Calculated properties

crystal & symmetry & case & functional & remark & result & measured \\
\hline
lithium bismuthate & No. 148 & - & revPBE & - & lowest optical phonon at the zone centre (negative if imaginary) 82.35 cm⁻¹ & - \\
β-Si3N4 & P63/m & started as P63/m & PET-OMat-S+D3(BJ) (machine-learned potential) & - & formation energy -1.28 eV/atom & formation enthalpy = -828 kJ/mol (powder, 298.15 K, fluorine combustion calorimetry) \\
AuSn2Sb2 & C222 & - & r2SCAN & - & lattice constant a 6.406 Å; lattice constant b 12.40 Å; lattice constant c 6.654 Å; density 8.518 g/cm³; mean distance to the nearest neighbour 2.832 Å; shortest distance from Sb to its first shell of neighbours 2.832 Å & - \\
B$_3$Al$_2$As$_5$ & No. 5 & - & PBE & - & hole mass (harmonic mean over directions) 0.234 m_e; shear modulus (Hill average) 71.17 GPa; Young's modulus (Hill average) 171.6 GPa; Poisson's ratio (Hill average) 0.205; Vickers hardness (empirical estimate) 10.75 GPa & - \\
GaNiAs & No. 216 & constrained to the NiSiAs lattice & r2SCAN & - & net magnetic moment 0.00 μB/atom & - \\
lead zirconate & No. 87 & - & PBE & doubtful: it includes the strain energy of another functional's geometry & formation energy -2.48 eV/atom & - \\
CuSnSb2 & R3m & - & PBEsol & - & density of states within about 0.2 eV of the Fermi level 0.380 states/eV per atom; mean Fermi velocity 6.200 10⁵ m/s & - \\
Ni2SiAl & P4/mmm & - & LDA & - & volume 10.8 Å³/atom & - \\
SrGaSi2 & P4/mmm & at 0.5 GPa & revPBE & - & density of states within about 0.2 eV of the Fermi level 0.557 states/eV per atom & - \\
iron palladium & No. 221 & - & PBE & not the ground state & formation energy 0.05 eV/atom & - \\
cesium copper tribromide & No. 20 & - & MACE-MPA-0 (machine-learned potential) & - & volume 34.5 Å³/atom & volume = 30.98 Å³/atom (diffraction) \\
cadmium selenide & No. 216 & constrained to the CdS lattice & Stillinger-Weber (force field) & - & shear modulus (Hill average) 34.78 GPa; Young's modulus (Hill average) 89.85 GPa; elastic constant C11 110.0 GPa; elastic constant C12 52.91 GPa; elastic constant C44 39.69 GPa; Poisson's ratio (Hill average) 0.292 & CdSe (F-43m): Young's modulus = 53 GPa (film, on GaSb (211)B substrate, nanoindentation); unstrained CdSe (P63mc): shear modulus = 15.3 GPa, Poisson's ratio = 0.37 \\